Simulation summary

Calculations on UInTlCl6 (#163) with HSE06 hybrid DFT yield a theoretical direct band gap of 2.74 eV.

Calculations on NiCu2PS4 (#82) with r2SCAN meta-GGA yield a theoretical direct band gap of 0.46 eV.

With r2SCAN+U, we obtain for MnMg5O6 (#12) a theoretical direct band gap of 3.44 eV.

Calculations on Pb2CaCl6 (#136) with HSE06 hybrid DFT yield a theoretical direct band gap of 4.64 eV, a theoretical band gap in the presence of spin-orbit coupling of 3.78 eV and a theoretical minimum direct band gap with spin-orbit coupling of 3.94 eV.

With HSE06 hybrid DFT, we obtain for SnRb2F6 (#164) a theoretical direct band gap of 7.94 eV, a theoretical band gap in the presence of spin-orbit coupling of 7.93 eV and a theoretical minimum direct band gap with spin-orbit coupling of 7.94 eV.

In the lab, BiSI (Pnma) shows a smallest direct gap of 1.63 eV (room-temperature photoluminescence peak) and a band gap of 1.51 eV (powder, diffuse reflectance). With HSE06 hybrid DFT, we obtain for BiSI (P21/m) a theoretical direct band gap of 2.40 eV, a theoretical band gap in the presence of spin-orbit coupling of 1.32 eV and a theoretical minimum direct band gap with spin-orbit coupling of 1.48 eV.

Calculations on SnPb4F10 (#166) with HSE06 hybrid DFT yield a theoretical direct band gap of 4.66 eV, a theoretical band gap in the presence of spin-orbit coupling of 4.20 eV and a theoretical minimum direct band gap with spin-orbit coupling of 4.34 eV.

With HSE06 hybrid DFT, we obtain for Mn3Y2Sb3O14 (#12) a theoretical direct band gap of 2.98 eV and a theoretical band gap in the presence of spin-orbit coupling of 2.81 eV.